DFT (PBE) run on NiP2 in P21/c finished: V/N = 14 A^3/atom; vs experiment: NiP2 (C2/c): volume 14.59 Å³/atom (diffraction)